Experiment gives O3SrTi (Pm-3m) a shear modulus of 117 GPa (perovskite, isotropic aggregate value), a Young's modulus of 285 GPa, a C11 of 319 GPa (cubic perovskite, 298 K), a C12 of 100.64 GPa (cubic, single crystal, 298 K), a C44 of 122 GPa (cubic perovskite) and a Poisson's ratio of 0.226 (perovskite, 298 K, Hill average of single-crystal elastic constants, ultrasonic pulse).
Task: estimate the PET-MAD-S 1.6+D3(BJ) (machine-learned potential) result for cubic O3SrTi.
Answer: polycrystalline shear modulus in the Voigt-Reuss-Hill approximation 118.3 GPa, aggregate Young's modulus Y (VRH) 291.2 GPa, single-crystal elastic constant C11 343.5 GPa, single-crystal elastic constant C12 98.61 GPa, single-crystal elastic constant C44 115.6 GPa and Poisson's ratio (Voigt–Reuss–Hill average) 0.231

Task: estimate the PET-OMat-S (machine-learned potential) result for Ga2AlNAs2 [Imm2].
Answer: polycrystalline shear modulus in the Voigt-Reuss-Hill approximation 49.20 GPa, aggregate Young's modulus Y (VRH) 123.4 GPa, Poisson's ratio (Voigt–Reuss–Hill average) 0.254, Vickers hardness predicted by an empirical model 7.429 GPa, longitudinal sound velocity vl (polycrystalline) 5.524 km/s and aggregate shear-wave velocity VS 3.171 km/s

Q: What does MACE-MPA-0 (machine-learned potential) give for Ge2V3C3Sn2 [P3m1]?
A: The polycrystalline shear modulus in the Voigt-Reuss-Hill approximation is 21.00 GPa, the aggregate Young's modulus Y (VRH) is 58.60 GPa, the single-crystal elastic constant C11 is 117.0 GPa, the single-crystal elastic constant C12 is 76.61 GPa, the single-crystal elastic constant C13 is 78.31 GPa and the single-crystal elastic constant C33 is 145.1 GPa.

Q: What does Stillinger-Weber (force field) give for ordered CdS0.2Se0.4Te0.4 [R3m]?
A: The polycrystalline shear modulus in the Voigt-Reuss-Hill approximation is 25.99 GPa, the aggregate Young's modulus Y (VRH) is 66.21 GPa, the single-crystal elastic constant C11 is 83.41 GPa, the single-crystal elastic constant C12 is 31.03 GPa, the single-crystal elastic constant C13 is 29.48 GPa and the single-crystal elastic constant C33 is 92.29 GPa.

Q: What does rev-vdW-DF2 give for antifluorite Rb2Te [Fm-3m]?
A: The polycrystalline shear modulus in the Voigt-Reuss-Hill approximation is 5.77 GPa, the aggregate Young's modulus Y (VRH) is 15.03 GPa, the single-crystal elastic constant C11 is 20.85 GPa, the single-crystal elastic constant C12 is 8.55 GPa and the single-crystal elastic constant C44 is 5.53 GPa.

Q: What does GFN1-xTB (tight binding) give for ordered AlP0.4As0.6 [R3m]?
A: The polycrystalline shear modulus in the Voigt-Reuss-Hill approximation is 31.98 GPa, the aggregate Young's modulus Y (VRH) is 82.98 GPa, the single-crystal elastic constant C11 is 119.1 GPa, the single-crystal elastic constant C12 is 47.50 GPa, the single-crystal elastic constant C13 is 38.57 GPa and the single-crystal elastic constant C33 is 126.7 GPa.

Task: estimate the PET-MAD-S 1.6+D3(BJ) (machine-learned potential) result for In5P2Sb3 [R3m].
Answer: polycrystalline shear modulus in the Voigt-Reuss-Hill approximation 23.03 GPa, aggregate Young's modulus Y (VRH) 60.12 GPa, single-crystal elastic constant C11 84.92 GPa, single-crystal elastic constant C12 35.38 GPa, single-crystal elastic constant C13 31.32 GPa and single-crystal elastic constant C33 97.91 GPa

Q: What does PBE give for ordered In0.2Ga0.6Al0.2Sb [R3m]?
A: The polycrystalline shear modulus in the Voigt-Reuss-Hill approximation is 25.28 GPa, the aggregate Young's modulus Y (VRH) is 63.50 GPa, the single-crystal elastic constant C11 is 79.93 GPa, the single-crystal elastic constant C12 is 26.98 GPa, the single-crystal elastic constant C13 is 22.41 GPa and the single-crystal elastic constant C33 is 87.10 GPa.

Q: What does PBEsol give for ordered Ta0.5Nb0.5P [Imm2] (remark: doubtful)?
A: The polycrystalline shear modulus in the Voigt-Reuss-Hill approximation is 110.1 GPa, the aggregate Young's modulus Y (VRH) is 281.3 GPa, the Poisson's ratio (Voigt–Reuss–Hill average) is 0.278, the longitudinal sound velocity vl (polycrystalline) is 6.308 km/s, the aggregate shear-wave velocity VS is 3.499 km/s and the Debye temperature ΘD from the average sound velocity is 465.4 K.

Task: estimate the LDA result for K3P [P63/mmc].
Answer: polycrystalline shear modulus in the Voigt-Reuss-Hill approximation 9.73 GPa, aggregate Young's modulus Y (VRH) 25.15 GPa, single-crystal elastic constant C11 36.44 GPa, single-crystal elastic constant C12 17.81 GPa and single-crystal elastic constant C13 7.13 GPa

Task: estimate the SevenNet-0 (machine-learned potential) result for Li2TaNbSe6 [R3].
Answer: polycrystalline shear modulus in the Voigt-Reuss-Hill approximation 7.92 GPa, aggregate Young's modulus Y (VRH) 19.72 GPa, single-crystal elastic constant C11 31.42 GPa, single-crystal elastic constant C12 7.76 GPa, single-crystal elastic constant C13 5.47 GPa and single-crystal elastic constant C33 19.51 GPa

Task: estimate the PET-OMAD-S (machine-learned potential) result for Li2PbNAs [P4/mmm].
Answer: polycrystalline shear modulus in the Voigt-Reuss-Hill approximation 27.10 GPa, aggregate Young's modulus Y (VRH) 70.72 GPa, single-crystal elastic constant C11 98.67 GPa, single-crystal elastic constant C12 57.63 GPa, single-crystal elastic constant C13 25.86 GPa and single-crystal elastic constant C33 127.3 GPa